{"formula": "BeCu4O6", "sg": "#166", "xc": "rSCAN", "calculated band gap [eV]": 0.0}
{"formula": "Ag2CuSn", "sg": "#25", "case": "-2% biaxial strain in the (001) plane", "xc": "DFT-LDA", "volume [Å³/atom]": 16}
{"formula": "Fe6PdPt", "sg": "P4/mmm", "xc": "DFT (PBE)", "net magnetic moment [μB/atom]": 2.1}
{"formula": "EuTiO3", "sg": "#140", "xc": "r2SCAN meta-GGA", "largest spin moment on one atom [μB]": 6.595}
{"formula": "Pd3Ru", "sg": "Pm-3m", "xc": "DFT (PBEsol)", "remark": "doubtful", "density of states within about 0.2 eV of the Fermi level [states/eV per atom]": 1.516, "mean Fermi velocity [10⁵ m/s]": 3.137}
{"formula": "Sr2PbHf3O9", "sg": "#123", "case": "at 4 GPa", "xc": "DFT (PBE)", "lattice constant a [Å]": 4.111, "lattice constant c [Å]": 12.34, "density [g/cm³]": 8.460, "mean distance to the nearest neighbour [Å]": 2.221, "mean distance from the Hf site to its 6 nearest neighbours [Å]": 2.056}
{"formula": "FeCo3", "sg": "#123", "xc": "MACE-MPA-0 (machine-learned potential)", "energy relative to the Pmm2 structure [meV/atom]": 5.69}
{"formula": "In2Si2O7", "sg": "#227", "case": "at 6 GPa", "xc": "r2SCAN meta-GGA", "lattice constant a [Å]": 9.373, "density [g/cm³]": 6.417, "mean distance to the nearest neighbour [Å]": 1.852, "mean distance from the Si site to its 6 nearest neighbours [Å]": 1.786, "measured": "In2Si2O7 (C2/m) at ambient pressure: density 5112 kg/m³; In2Si2O7 (Fd-3m) at ambient pressure: a = 9.413 Å (powder, X-ray diffraction)"}
{"formula": "GaY2BN4", "sg": "#8", "xc": "DFT (PBE)", "mean electron effective mass [m_e]": 0.35}
{"formula": "Mo2Se3Te", "sg": "#156", "case": "+2.4% uniaxial strain along [11-20], other dimensions held", "xc": "HSE06 hybrid DFT", "calculated smallest direct gap [eV]": 1.375, "measured": "Mo2Se3Te (alloy, P63/mmc): optical gap 1.42 eV (1 layer, photoluminescence peak)"}
{"formula": "KGaF4", "sg": "#119", "xc": "revPBE", "volume [Å³/atom]": 19, "measured": "KGaF4 (Pnma): volume 14.56 Å³/atom (diffraction)"}
{"formula": "CdZnS2", "sg": "R3m", "case": "-2.4% uniaxial strain along [0001], other dimensions held", "xc": "DFT (PBE)", "hole mass (harmonic mean over directions) [m_e]": 0.351}
{"formula": "TiMo2VTe8", "sg": "#6", "xc": "PBEsol+SOC", "density of states within about 0.4 eV of the Fermi level [states/eV per atom]": 0.527}
{"formula": "Ga2PSb", "sg": "#160", "xc": "DFT-LDA", "density of states within about 0.2 eV of the Fermi level [states/eV per atom]": 0.047}
{"formula": "ThPd2Si2", "sg": "#139", "case": "+1.6% biaxial strain in the (001) plane", "xc": "r2SCAN meta-GGA", "remark": "without LO-TO splitting", "highest zone-center phonon frequency [cm-1]": 410}
{"formula": "quartz (SiO2)", "sg": "#152", "xc": "non-SCC DFTB (tight binding)", "bulk modulus [GPa]": 25, "measured": "bulk modulus 36.5 GPa (quartz, isotropic polycrystalline average)"}
{"formula": "WAl3N4", "sg": "P-6m2", "case": "on the lattice of WMo3N4", "xc": "LDA (VWN)", "density of states within about 0.2 eV of the Fermi level [states/eV per atom]": 0.399}
{"formula": "Al5PAs4", "sg": "R3m", "case": "-1% biaxial strain in the (0001) plane", "xc": "GFN1-xTB (tight binding)", "volume [Å³/atom]": 21}
{"formula": "MgZnSn2O6", "sg": "#146", "xc": "rigid-ion Morse (force field)", "remark": "without LO-TO splitting", "highest zone-center phonon frequency [cm-1]": 753}
{"formula": "GaAlN2", "sg": "R-3m", "xc": "DFT-LDA", "bulk modulus [GPa]": 257}
{"formula": "Au2AgIn", "sg": "#187", "xc": "DFT (PBE)", "density of states within about 0.2 eV of the Fermi level [states/eV per atom]": 0.287, "mean Fermi velocity [10⁵ m/s]": 10.39}
{"formula": "SnGeS2", "sg": "#166", "xc": "PBE+SOC", "remark": "doubtful: it includes the strain energy of another functional's geometry", "formation energy [eV/atom]": -0.3}
{"formula": "AuBe5-type ZrNi5", "case": "-2.4% biaxial strain in the (111) plane, other dimensions held", "xc": "PET-OMat-S (machine-learned potential)", "energy relative to the unstrained cell [meV/atom]": 20.76, "mean in-plane stress, positive in tension [GPa]": -11.90}
{"formula": "In3P2Sb", "sg": "C2221", "xc": "HSE06+D3(BJ)", "calculated band gap [eV]": 0.9}
{"formula": "2H-GaS", "case": "-0.75% uniaxial strain along [1-100]", "xc": "PBEsol+D3(BJ)", "calculated smallest direct gap [eV]": 1.616, "measured": "unstrained GaS (P63/mmc): smallest direct gap 3.05 eV"}
{"formula": "VO2", "sg": "#141", "xc": "r2SCAN meta-GGA", "density of states within about 0.2 eV of the Fermi level [states/eV per atom]": 0.377, "spin polarisation near the Fermi level [%]": 100, "largest spin moment on one atom [μB]": 0.896, "energy relative to the I4/mmm structure [meV/atom]": -58.06}
{"formula": "InGa3Sb2P6", "sg": "#115", "case": "on the lattice of InGa3Al2P6", "xc": "MS2", "density of states within about 0.4 eV of the Fermi level [states/eV per atom]": 0.430}
{"formula": "anatase-type ZrO2", "case": "+1% uniaxial strain along [001]", "xc": "DFT (PBEsol)", "lattice constant a [Å]": 3.988, "lattice constant c [Å]": 10.77, "density [g/cm³]": 4.779, "mean distance to the nearest neighbour [Å]": 2.065, "shortest distance from O to its first shell of neighbours [Å]": 2.065, "longest distance from O to its first shell of neighbours [Å]": 2.156, "measured": "unstrained ZrO2 (phase not stated): density 6 g/cm³ (ceramic)"}
{"formula": "CsCl-type ZrNi", "xc": "CHGNet 0.3.0 (machine-learned potential)", "volume [Å³/atom]": 17, "measured": "ZrNi (Cmcm): volume 16.65 Å³/atom (diffraction)"}
{"formula": "Al", "sg": "#225", "xc": "r2SCAN meta-GGA", "volume [Å³/atom]": 16, "measured": "volume 16.60 Å³/atom (diffraction)"}
{"formula": "In5PSb4", "sg": "#160", "case": "+4.5% shear strain between [0001] and [1-100]", "xc": "DFT (PBE)", "energy relative to the unstrained cell [meV/atom]": 3.840, "shear stress [GPa]": 0.784}
{"formula": "AuAsO2", "sg": "R-3m", "xc": "PW91", "volume [Å³/atom]": 15}